When KMg4As3 (space group P4/mmm) is calculated with HSE06 hybrid DFT, the calculated energy gap is 1.55 eV. Measurements on unstrained Ca2V2O7 (P-1) find a band gap of 2.67 eV (powder, UV-visible absorption edge). When calcium pyrovanadate (space group P-1) (ε_biax = +2% in the (001) plane, all other strains zero) is calculated with DFT-LDA, the calculated energy gap is 2.70 eV.